PBE predicts that Pd$_{2}$Si [P-62m] has a density of electronic states g(E) within roughly 0.4 eV on either side of the Fermi level of 0.213 states/eV per atom.
PBE predicts that a neutral Cd vacancy (site 1 of 2) in Cd3ZnTe2Se2 [Cmm2] (32-atom cell) has an average outward displacement of the defect's nearest neighbors of -0.212 Å and a maximum host-atom displacement of 0.324 Å.
r2SCAN predicts that CdMg$_{3}$O$_{8}$SiSn [R3m] has an alloy formation enthalpy from the F-43m parent compounds Mg$_{4}$SnSiO$_{8}$ and Cd$_{4}$SnSiO$_{8}$ of 36.58 meV atom⁻¹.
PBEsol gives the (010) surface of AlNbO$_{4}$ [Pbcn] (16.9 Å thick film) a surface energy of 1.19 J/m^2.
RPBE predicts that BC$_{2}$Hg$_{3}$Ru$_{9}$ [P-3m1] (remark: doubtful: it includes the strain energy of another functional's geometry) has a ΔH$_{f}$ of 0.42 eV/atom.
optB86b-vdW gives the (11-20) surface of C$_{2}$CrTi [R-3m] (7.3 Å thick film) (remark: doubtful: it includes the strain energy of another functional's geometry) a surface energy of 3.22 J/m^2.
r2SCAN+rVV10 predicts that O$_{2}$Zr [Pca2$_{1}$] has a calculated direct band gap of 4.502 eV. In the lab, O2Zr (monoclinic, P21/c) shows a smallest direct gap of 5.3 eV (electron energy loss spectroscopy).
RPBE predicts that C$_{2}$SiTi [P3m1] (remark: doubtful: it includes the strain energy of another functional's geometry) has a ΔH$_{f}$ of -0.13 eV/atom.
PBEsol gives gallium on the platinum site (next to 6 Cu and 6 Pt) in Cu$_{3}$IrPt$_{2}$ [P3m1] (doped with 25% gallium) a density of electronic states g(E) within roughly 0.4 eV on either side of the Fermi level of 0.781 states/eV per atom and a highest spin moment of any atom of 0.004 μB.
EAM (force field) gives the (0001) surface of 4H-Ag (16.5 Å thick film) a surface energy of 0.62 J/m^2. Experimentally, Ag (Fm-3m) has a mean surface energy of 1.14 J/m² (crystal-vapor).
r2SCAN predicts that the (110) surface of zinc-blende GaP [F-43m] (5.8 Å thick film) (remark: doubtful: it includes the strain energy of another functional's geometry) has a surface energy of 0.98 J/m^2. In experiments on it, the surface energy is 1.5 J/m² (single crystal, (110) face, indentation bend fracture).
MACE-MPA-0 (machine-learned potential) predicts that the (11-20) surface of HfAuGa [P-6m2] (6.7 Å film) has a surface energy of 1.52 J/m^2.
r2SCAN predicts that lead on the hafnium site in HfN$_{3}$TiZr [P3m1] (1-in-4 replacement) has a density of electronic states g(E) within roughly 0.4 eV on either side of the Fermi level of 0.309 states/eV per atom.
PBEsol predicts that the (100) surface of Ba2CdAs2 [Cmc21] (9.1 Å film) has an average nearest-neighbor distance of 2.851 Å, a geometric slab thickness excluding atomic radii of 7.188 Å and a shortest interatomic distance of 2.620 Å.
optB88-vdW predicts that a 2D sheet of HfSe$_{3}$TeZr [P2$_{1}$/m] (1 layer thick) has a workfunction of 5.17 eV.
PBEsol gives Ba$_{2}$CoCuO$_{6}$ [P-3m1] an average volume per atom of 13.2 Å³ per atom.
PBE predicts that neutral antimony on the nickel site in NiSbTe$_{4}$ [P2/m] (pure-element reservoirs, 24-atom supercell) has a formation energy E$_{f}$ of 0.81 eV.
BLYP+D3 predicts that phosphorus on the sulfur site in Cd$_{4}$SSe$_{3}$ [P-43m] (1-in-4 replacement) (remark: doubtful: it includes the strain energy of another functional's geometry) has a substitutional energy of 2.25 eV.
mBJ gives In$_{2}$KNaTe$_{4}$ [I422] an electron band mass of 0.33 m_0.
r2SCAN gives a neutral native nitrogen interstitial in AlIn$_{2}$N$_{4}$Sc [C2/m] (32-atom supercell) a calculated E$_{LUMO}$ − E$_{HOMO}$ of 1.056 eV.
PBE predicts that the (010) surface of AlGa$_{2}$N$_{3}$ [Imm2] (4.8 Å thick film) has an average nearest-neighbor distance of 1.871 Å, a geometric slab thickness excluding atomic radii of 3.166 Å and a shortest interatomic distance of 1.856 Å.
HSEsol predicts that Bi2TaSbO8 [Immm] has a calculated bandgap energy of 1.25 eV.
PBE gives the (110) surface of C$_{3}$NbTa$_{2}$ [I4/mmm] (6.7 Å thick film) a surface energy of 1.54 J/m^2.
rev-vdW-DF2 gives nitrogen on the oxygen site (site 6 of 8) in MoO$_{8}$TiW$_{2}$ [Cm] (doped with 12.5% nitrogen) a density of electronic states g(E) within roughly 0.4 eV on either side of the Fermi level of 0.198 states/eV per atom.